At the r2SCAN level, ordered CdSe0.5Te0.5 (#115) (+1% uniaxial strain parallel to [100]) shows an atomic volume of 32.1 Å3/atom.

Measurements on La3Ni2O7 (Cmcm) find a volume of 12.56 Å³/atom (diffraction). According to MACE-MPA-0 (machine-learned potential), tetragonal La327 has an atomic volume of 12.7 Å3/atom.

According to r2SCAN+SOC, Cs2TaCl4I2 (#139) has an atomic volume of 36.0 Å3/atom.

According to r2SCAN, SrAg3Ga2 (#191) has an atomic volume of 20.9 Å3/atom.

Experimentally, BiAsO4 (P21/c) has a volume of 13.35 Å³/atom (diffraction). According to AM05, bismuth arsenate (#141) has an atomic volume of 14.5 Å3/atom.

At the r2SCAN level, ordered Si0.5Ge0.5 (#186) shows an atomic volume of 21.3 Å3/atom.

At the rev-vdW-DF2 level, C3ClN (#11) (under an applied pressure of 4.5 GPa) shows an atomic volume of 13.7 Å3/atom.

At the PET-OMat-S (machine-learned potential) level, Ni2AuZn (#123) (under an applied pressure of 7.5 GPa) shows an atomic volume of 12.7 Å3/atom.

At the PBEsol level, HfVMoGa4 (#119) shows an atomic volume of 15.3 Å3/atom.

At the MACE-MPA-0 (machine-learned potential) level, ordered Cd0.375Mg0.625S0.5Se0.5 (#156) shows an atomic volume of 26.3 Å3/atom.

According to r2SCAN+D3(BJ), PbCl2F3I (#64) (under an applied pressure of 0.5 GPa) (remark: doubtful: this method may have relaxed the cell to another structure than the given one) has an atomic volume of 21.6 Å3/atom.

According to rMS-RPBEl, Mg3Pt4Ga (#123) has an atomic volume of 15.4 Å3/atom.

According to rVV10, xenon tetrafluoride (#87) has an atomic volume of 15.7 Å3/atom.

At the PBEsol+D3(BJ) level, Au3Cu2 (#164) shows an atomic volume of 15.4 Å3/atom.

Experimentally, unstrained Cu (Fm-3m) has a volume of 11.81 Å³/atom (diffraction). According to PBEsol, hcp copper (under biaxial strain of +3% in the (0001) plane) has an atomic volume of 11.8 Å3/atom.

According to r2SCAN, Mg2Pd6B (#225) (+1.5% uniaxial strain parallel to [110]) has an atomic volume of 14.6 Å3/atom.